First-principles data

formula & space group & case & theory & remark & result & lab value \\
\hline
Ga(CO$_{3}$)F & No. 4 & - & r2SCAN+rVV10 & - & ΔH$_{f}$ -1.92 eV per atom & - \\
FeIr$_{3}$ & No. 221 & - & r2SCAN & - & largest local moment 3.21 Bohr magnetons; magnetic polarization J 0.00 T; unsigned degree of spin polarisation at E$_{F}$ 0.00 %; energetic preference for ferromagnetism over the lowest-lying alternative ordering -53 meV per magnetic atom & - \\
SrZrO$_{3}$ & No. 194 & - & r2SCAN & - & r2SCAN electronic dielectric constant 3.78 & - \\
Ag$_{4}$NiTe$_{4}$ & No. 71 & - & r2SCAN+rVV10 & - & mass density 8.38 g/cc; formation energy ΔE$_{cp}$ relative to the most competing phases 126 meV/atom; energy of cohesion 3.08 eV per atom; Fermi-level density of states 0.47 per eV per atom & - \\
MnNb$_{2}$N$_{3}$ & No. 63 & - & r2SCAN & - & ΔH$_{f}$ -1.08 eV per atom & - \\
ZnCr$_{2}$ZrSe$_{6}$ & No. 8 & - & r2SCAN+rVV10 & - & mass density 5.49 g/cc; formation energy ΔE$_{cp}$ relative to the most competing phases 35 meV/atom; energy of cohesion 4.18 eV per atom; Fermi-level density of states 0.09 per eV per atom & - \\
Mo3Ge2 & C2/m & - & r2SCAN & - & mass density 9.52 g/cc; formation energy ΔE$_{cp}$ relative to the most competing phases 93 meV/atom; energy of cohesion 4.99 eV per atom; Fermi-level density of states 0.54 per eV per atom & - \\
FeScAlCrTe$_{6}$ & No. 11 & - & r2SCAN+rVV10 & - & ΔH$_{f}$ -0.60 eV per atom & - \\
CaHg2O3 & C2/m & - & r2SCAN & - & mass density 7.81 g/cc; formation energy ΔE$_{cp}$ relative to the most competing phases 33 meV/atom; energy of cohesion 3.30 eV per atom & - \\
Cu$_{2}$NbO$_{4}$F & No. 14 & - & r2SCAN+U+rVV10 & - & total magnetic moment per atom 0.00 Bohr magnetons per atom & - \\
PbV$_{4}$O$_{9}$ & No. 85 & - & r2SCAN+U & - & total magnetic moment per atom 0.00 Bohr magnetons per atom & - \\
La$_{2}$ScAs & No. 139 & - & r2SCAN & - & largest local moment 0.49 Bohr magnetons; magnetic polarization J 0.15 T; unsigned degree of spin polarisation at E$_{F}$ 23 %; energetic preference for ferromagnetism over the lowest-lying alternative ordering 27.3 meV per magnetic atom & - \\
NiAl$_{2}$O$_{4}$ & No. 122 & - & r2SCAN & - & total magnetic moment per atom 0.00 Bohr magnetons per atom & - \\
Sr$_{5}$MnO$_{6}$ & No. 29 & - & r2SCAN & - & mass density 4.82 g/cc; formation energy ΔE$_{cp}$ relative to the most competing phases 78 meV/atom; energy of cohesion 5.18 eV per atom & - \\
YHf$_{3}$N$_{5}$ & No. 8 & - & r2SCAN & - & ΔH$_{f}$ -1.85 eV per atom & - \\
Au$_{2}$ZrOSe$_{4}$ & No. 11 & - & r2SCAN+rVV10 & - & volume per atom 22.3 Å³ per atom & - \\
Ag$_{2}$ZnSiS$_{4}$ & No. 82 & - & r2SCAN & - & mass density 4.37 g/cc; formation energy ΔE$_{cp}$ relative to the most competing phases -16 meV/atom; energy of cohesion 3.58 eV per atom & Ag2ZnSiS4 (monoclinic, Pc): density = 4.366 g/cm³ (calculated from X-ray cell) \\
Na$_{2}$O & No. 225 & - & r2SCAN & - & volume per atom 13.8 Å³ per atom & volume = 14.25 Å³/atom (diffraction) \\
BaPtI$_{4}$ & No. 140 & - & r2SCAN & - & volume per atom 40.7 Å³ per atom & - \\
PtSiSb$_{2}$ & No. 29 & - & r2SCAN+rVV10 & - & total magnetic moment per atom 0.00 Bohr magnetons per atom & - \\
NiGe$_{35}$Si$_{4}$ & No. 82 & double counting: fixed, bands: pbesol, kelvin: 600 & PBEsol+DMFT at 600 K with a fixed double counting & - & magnetic-ion share of the DMFT DOS at the gap edge where that share is smaller (0 if gapless or if a wide band sets the gap) 0.00 % & - \\
Ga2Sn2O3 & P63/mmc & - & r2SCAN+rVV10 & - & ΔH$_{f}$ -1.25 eV per atom & - \\
Mn4CoGe & Cmmm & - & r2SCAN & - & stabilisation energy of spiral magnetic order with respect to the lowest-energy collinear order 0.0 meV per magnetic atom; magnitude of the spin-spiral wave vector q 0 ° per nm; angular deviation δθ from collinearity for the nearest twisted spin pair in the magnetic spiral 0.00 °; proportion of the spin-twist energy penalty cancelled by competing interactions 50 % & - \\
Y$_{4}$MgIrSi$_{2}$ & No. 140 & - & r2SCAN & - & relative excess of N(E) just below E$_{F}$ over N(E) just above 18 %; smaller of the densities of states just below and just above the Fermi level 0.40 per eV per atom & - \\
(301) Cs$_{3}$MnCl$_{5}$ surface & No. 140 & - & r2SCAN+U+rVV10 & - & E$_{surf}$ 0.27 J/m^2 & - \\
Sc$_{2}$ZrFe & No. 63 & - & PBEsol & - & mass density 5.09 g/cc; formation energy ΔE$_{cp}$ relative to the most competing phases 8 meV/atom; Fermi-level density of states 1.10 per eV per atom & - \\
InNbF$_{8}$ & No. 15 & - & r2SCAN+rVV10 & - & mass density 4.26 g/cc; formation energy ΔE$_{cp}$ relative to the most competing phases 38 meV/atom; energy of cohesion 4.77 eV per atom & - \\
Sc2HfN & R-3m & - & r2SCAN & the magnetic order is undecided & total magnetic moment per atom 0.12 Bohr magnetons per atom & - \\
BaVSi$_{2}$O$_{6}$ & No. 87 & - & r2SCAN+U & - & mass density 3.93 g/cc; formation energy ΔE$_{cp}$ relative to the most competing phases 68 meV/atom & - \\
(11$\bar{1}$) CuAl$_{3}$Te$_{5}$ surface & No. 1 & - & r2SCAN & - & E$_{surf}$ 0.41 J/m^2 & - \\
InMo(BO3)2 & C2/c & - & r2SCAN & - & maximum altermagnetic spin splitting 0.06 eV; mean altermagnetic band splitting 0.017 eV; stabilization energy of the best altermagnetic state over the best non-altermagnetic state 0.6 meV per magnetic atom & - \\
RbB$_{4}$CN$_{3}$ & No. 187 & - & r2SCAN+rVV10 & - & total magnetic moment per atom 0.00 Bohr magnetons per atom & - \\